| compound | space group | case | theory | result | observed |
|---|---|---|---|---|---|
| Al4SiO8 | C2/m | - | HSE06+BSE | binding energy of the lowest direct exciton 0.656 eV; refractive index at 589 nm with excitons 1.738 | Al4SiO8 (2:1 mullite, Pbam): refractive index = 1.66 (approximate average index) |
| C₄H₉NO₂Se | P1̄ | - | G0W0+BSE | binding energy of the lowest direct exciton 2.307 eV; energy of the lowest bright exciton 5.599 eV; refractive index at 589 nm with excitons 1.702 | - |
| C₂H₆N₁₀O₂ | P1̄ | +1% biaxial strain in the (001) plane | HSE06+BSE | binding energy of the lowest direct exciton 1.745 eV; energy of the lowest bright exciton 3.380 eV; refractive index at 589 nm with excitons 1.889 | - |
| CdH12TeO9 | R3 | at 3 GPa | HSE06+BSE | binding energy of the lowest direct exciton 1.668 eV; energy of the lowest bright exciton 4.391 eV; refractive index at 589 nm with excitons 1.757 | - |
| MgAl2HfO6 | R3 | - | HSE06+BSE | binding energy of the lowest direct exciton 0.828 eV; energy of the lowest bright exciton 6.251 eV; refractive index at 589 nm with excitons 1.945 | - |
| C₂H₆Cd | P2₁/c | - | HSE06+BSE | binding energy of the lowest direct exciton 1.108 eV; energy of the lowest bright exciton 4.147 eV; refractive index at 589 nm with excitons 1.979 | - |
| SiHBr₃ | P6₃ | at 8 GPa | HSE06+BSE | binding energy of the lowest direct exciton 0.511 eV; refractive index at 589 nm with excitons 2.189 | - |
| orthorhombic tridymite (SiO₂) | C222₁ | +2% uniaxial strain along [100] | HSE06+BSE | binding energy of the lowest direct exciton 1.375 eV; refractive index at 589 nm with excitons 1.540 | unstrained SiO2 (quartz, P3121): refractive index = 1.55 (rounded); unstrained SiO2 (α-quartz, P3121): exciton binding energy = 0.6 eV (single crystal, approximate, absorption edge minus first exciton peak) |
| BaCaZr₂O₆ (barium calcium zirconium oxide) | P4/mmm | - | G0W0+BSE | binding energy of the lowest direct exciton 0.601 eV; refractive index at 589 nm with excitons 2.086 | - |
| zinc-blende BeS | - | - | HSE06+BSE | binding energy of the lowest direct exciton 0.344 eV; energy of the lowest bright exciton 6.348 eV; refractive index at 589 nm with excitons 2.511 | - |
| Ba₂ScBiO₆ (barium scandium bismuth oxide) | R3̄ | on the lattice of Pb2ScBiO6 | HSE06+BSE | binding energy of the lowest direct exciton 0.538 eV; refractive index at 589 nm with excitons 2.203 | - |
| Sr₂HfTiO₆ (strontium hafnium titanium oxide) | I4/m | +4.5% shear strain between [001] and [110] | G0W0+BSE | binding energy of the lowest direct exciton 0.487 eV; refractive index at 589 nm with excitons 2.204 | - |
| orthorhombic SiS₂ | Ibam | -4.5% biaxial strain in the (010) plane | HSE06+BSE | binding energy of the lowest direct exciton 1.164 eV; reflectance at 589 nm 13.62 %; refractive index at 589 nm 2.170 | - |
| PbFBr | Cmcm | started as Cmcm | HSE06+BSE | binding energy of the lowest direct exciton 0.652 eV; energy of the lowest bright exciton 3.128 eV; refractive index at 589 nm with excitons 2.570 | - |
| PbZrP₂O₈ | C2/m | on the lattice of BaZrP2O8 | HSE06+BSE | binding energy of the lowest direct exciton 0.922 eV; energy of the lowest bright exciton 4.781 eV; refractive index at 589 nm with excitons 1.930 | - |
| SrGeF6 | Fm-3m | - | HSE06+BSE | binding energy of the lowest direct exciton 3.098 eV; energy of the lowest bright exciton 6.507 eV; refractive index at 589 nm with excitons 1.361 | - |
| wolframite-type MgWO₄ | P2/c | -1.5% uniaxial strain along [010] | HSE06+BSE | binding energy of the lowest direct exciton 1.177 eV; energy of the lowest bright exciton 4.030 eV; refractive index at 589 nm with excitons 2.197 | unstrained MgWO4 (P2/c): refractive index = 2.0478 (at 633 nm, middle principal value, prism coupler) |
| AsCl₃ | R3̄ | - | G0W0+BSE | binding energy of the lowest direct exciton 1.778 eV; energy of the lowest bright exciton 4.940 eV; refractive index at 589 nm with excitons 1.733 | - |
| C₂H₈N₂ | P2₁/c | at 4 GPa | HSE06+BSE | binding energy of the lowest direct exciton 0.699 eV; energy of the lowest bright exciton 5.537 eV; refractive index at 589 nm with excitons 1.754 | - |
| CaSnC₂O₆ | R3̄ | +3% biaxial strain in the (0001) plane, other dimensions held | G0W0+BSE | binding energy of the lowest direct exciton 1.063 eV; energy of the lowest bright exciton 5.107 eV; refractive index at 589 nm with excitons 1.890 | - |
| C6H16B2Cl4N2 | P-1 | +3% biaxial strain in the (001) plane | HSE06+BSE | binding energy of the lowest direct exciton 1.768 eV; energy of the lowest bright exciton 6.068 eV; refractive index at 589 nm with excitons 1.690 | - |
| COS | R3m | at 3 GPa | HSE06+BSE | binding energy of the lowest direct exciton 2.892 eV; energy of the lowest bright exciton 4.931 eV; refractive index at 589 nm with excitons 1.941 | COS (R3m): refractive index = 1.574 (film, at 670 nm, 50 K, two-angle laser interferometry) |
| YInTa₂O₈ (yttrium indium tantalum oxide) | P2 | on the lattice of LaYTa2O8 | HSE06+BSE | binding energy of the lowest direct exciton 0.648 eV; reflectance at 589 nm 14.20 %; refractive index at 589 nm 2.209 | - |
| Cs2HfI3Cl3 | Fmm2 | - | G0W0+BSE | binding energy of the lowest direct exciton 1.277 eV; energy of the lowest bright exciton 3.581 eV; refractive index at 589 nm with excitons 1.830 | - |
| C₁₄H₁₀N₄O₄ | P1̄ | at 0.5 GPa | HSE06+BSE | binding energy of the lowest direct exciton 2.923 eV | - |
| downeyite (SeO₂) | - | at 4.5 GPa | HSE06+BSE | binding energy of the lowest direct exciton 0.641 eV; energy of the lowest bright exciton 4.493 eV; onset of strong absorption (10 per μm) 4.321 eV; reflectance at 589 nm 15.39 %; refractive index at 589 nm 2.291 | SeO2 (P42/mbc) at ambient pressure: refractive index = 1.76 (at 589 nm) |
| YScCu2O4 | P-3m1 | - | HSE06+BSE | binding energy of the lowest direct exciton 0.505 eV; energy of the lowest bright exciton 3.460 eV; refractive index at 589 nm with excitons 2.377 | - |
| thortveitite (Sc₂Si₂O₇) | C2/m | at 10 GPa | HSE06+BSE | binding energy of the lowest direct exciton 1.135 eV; energy of the lowest bright exciton 6.153 eV; refractive index at 589 nm with excitons 1.877 | Sc2Si2O7 (thortveitite, C2/m) at ambient pressure: refractive index = 1.793 (single crystal, at 589 nm, middle principal value) |
| Sc₂AlNbO₇ (scandium aluminum niobium oxide) | C2/m | C2/m order with 100% unlike pairs | HSE06+BSE | binding energy of the lowest direct exciton 1.063 eV; energy of the lowest bright exciton 4.413 eV; onset of strong absorption (10 per μm) 4.514 eV; reflectance at 589 nm 10.84 %; refractive index at 589 nm 1.982 | - |
| beta-Li3TaO4 | C2/c | +2% uniaxial strain along [001] | HSE06+BSE | binding energy of the lowest direct exciton 1.256 eV; energy of the lowest bright exciton 5.025 eV; refractive index at 589 nm with excitons 2.013 | - |
| AsOF | P21 | -1% biaxial strain in the (010) plane | HSE06+BSE | binding energy of the lowest direct exciton 1.145 eV; energy of the lowest bright exciton 4.449 eV; refractive index at 589 nm with excitons 1.973 | - |
| gamma-TeO₂ | - | +2% uniaxial strain along [001] | HSE06+BSE | binding energy of the lowest direct exciton 0.524 eV; energy of the lowest bright exciton 4.063 eV; onset of strong absorption (10 per μm) 3.887 eV; reflectance at 589 nm 16.05 %; refractive index at 589 nm 2.337 | unstrained TeO2 (amorphous): refractive index = 2.2 (at 589 nm) |